Calculated properties

LiGdOS (space group P4/nmm, #129), biaxially strained by +1% in the (001) plane / MACE-MPA-0 (machine-learned potential) / strain energy 1.755 meV per atom / mean biaxial stress (tension positive) 1.683 GPa
Nb3V3Sn2 (space group R32) / WC / volume 16.8 Å³/atom
SnPtS4 (space group P2/m, #10), biaxially strained by -2.25% in the (001) plane / MACE-MPA-0+D3(BJ) (machine-learned potential) / volume 19.8 Å³/atom
Rb2Ag4Mn2O5 (space group P21/c, #14) / PBE+U / cell length a 8.220 angstrom / lattice constant b 6.174 angstrom / c-axis length 12.07 angstrom / lattice angle β of the conventional cell 131.4 °
Ge2CO6 (space group C2, #5) / GGA-PBEsol / B0 74 GPa
Li2Sn2C3 (space group R3m, #160), pressure: 4 GPa / PBE+D3 / volume 13.7 Å³/atom
SnSi5 (space group P3m1, #156) / LDA / ΔEf 0.10 eV atom⁻¹
Ge4SSe3 (space group Pm, #6), pressure: 1 GPa / rev-vdW-DF2 / maximum distance from Ge to its first-shell neighbors 2.600 angstrom / volumetric change -3.109 %
Pb4SSe3 (space group Pmmm, #47) / PET-OMAD-S (machine-learned potential) / B0 49 GPa
Co3NiGe4 (space group R3, #146), biaxially strained by -1.6% in the (0001) plane / BLYP / strain energy 3.744 meV per atom / mean biaxial stress (tension positive) -2.686 GPa
MoNbTi2O8 (space group C2/m, #12) / optB88-vdW / volume 11.2 Å³/atom
RuPdGe (space group P4/nmm, #129), +3% (001) biaxial strain, out-of-plane dimension fixed / AM05 / net spin moment 0.13 μB/atom
hafnium zirconate (space group Cmmm, #65) / LDA (remark: without LO-TO splitting) / ω_max(Γ) 802 1/cm
WMo3N4 (space group Pmm2, #25) / LAK / density of states N(E) averaged over approximately EF ± 0.4 eV 0.528 states/eV per atom
elemental potassium (space group Im-3m, #229) / GGA-PBE / density of states N(E) averaged over approximately EF ± 0.2 eV 0.654 states/eV per atom / average Fermi velocity 9.053 10⁵ m/s / arithmetic mean of the Voigt and Reuss shear moduli 2.86 GPa / aggregate Young's modulus Y (VRH) 7.54 GPa / stiffness matrix element C11 9.16 GPa / stiffness matrix element C12 5.87 GPa; vs expt.: shear modulus 1.3 GPa (bcc), Young's modulus 3.54 GPa (bcc, 90 K), C11 3.7 GPa (bcc, single crystal, 298 K), C12 3.14 GPa (bcc, single crystal, 298 K)
HfWO4 (space group P4/mmm, #123) / RPBE / density of states N(E) averaged over approximately EF ± 0.2 eV 0.791 states/eV per atom
Al4N3P (space group P3m1) / PET-MAD-S 1.6 (machine-learned potential) (remark: doubtful: it includes the strain energy of another functional's geometry) / ΔEf -0.76 eV atom⁻¹
NbSiCSn (space group R3m, #160), pressure: 3 GPa / GGA-PBE / density of states N(E) averaged over approximately EF ± 0.2 eV 0.718 states/eV per atom
HfZrMo2Si2 (space group Pmc21, #26), +1.6% (001) biaxial strain, out-of-plane dimension fixed / GGA-PBEsol / density of states N(E) averaged over approximately EF ± 0.4 eV 0.483 states/eV per atom / strain energy 10.95 meV per atom / mean biaxial stress (tension positive) 6.644 GPa
In6Se7 (space group P21/m, #11) / GGA-PBEsol / volume 25.3 Å³/atom; vs expt.: In6Se7 (P21): volume 25.55 Å³/atom (diffraction)
defect chalcopyrite manganese gallium sulfide, FM spin arrangement / rSCAN / net spin moment 0.71 μB/atom
Ga3AlAs4 (space group P-4m2, #115), +2% (001) biaxial strain, out-of-plane dimension fixed / GW (G0W0@PBE) / calculated direct gap Eg,dir 1.054 eV; vs expt.: Ga0.75Al0.25As (alloy, F-43m): band gap 1.81 eV (film, 300 K, direct, reflectivity)
Li4AgCuP2 (space group R3m, #160) / PET-MAD-S 1.6 (machine-learned potential) / volume 13.1 Å³/atom
CsCl-type rubidium bromide / GW (G0W0@PBE) / calculated direct gap Eg,dir 6.472 eV; vs expt.: RbBr (NaCl structure, Fm-3m): band gap 7.2 eV
ZnO (space group P4/mmm) / rev-vdW-DF2 / calculated density 4.682 g/cc / mean nearest-neighbor separation 2.009 angstrom / cell length a 2.841 angstrom / c-axis length 3.577 angstrom / average distance from the Zn site to its 4 nearest neighbors 2.009 angstrom; vs expt.: ZnO (P63mc): density 5.6 g/cm³ (pigment)
TiSiO4 (space group Cmmm), -0.75% biaxial strain in the (010) plane / rigid-ion Morse (force field) / volume 9.3 Å³/atom
Cd6S2SeTe3 (space group Cm, #8) / PBE0@PBE / calculated direct gap Eg,dir 2.074 eV
rock-salt LaAs (space group Fm-3m), -3.6% biaxial strain in the (001) plane, other dimensions held / GGA-PBE / strain energy 47.67 meV per atom / mean biaxial stress (tension positive) -7.859 GPa
PbBaZr2O6 (space group P4/mmm), -2% uniaxial strain along [100] / r²SCAN / calculated direct gap Eg,dir 3.879 eV
MgPb4Se2Te3 (space group I-4m2, #119) / HSE / calculated band-gap energy 0.87 eV
KLaHf2O6 (space group P4/mmm, #123) / GGA-PBE (remark: doubtful: it includes the strain energy of another functional's geometry) / ΔEf -3.33 eV atom⁻¹
CrTiCN (space group Pmmm, #47), under +4.5% shear between [010] and [001] / GGA-PBEsol / mean nearest-neighbor separation 2.065 angstrom / minimum first-shell coordination distance d_min of Cr 2.065 angstrom / maximum distance from Cr to its first-shell neighbors 2.103 angstrom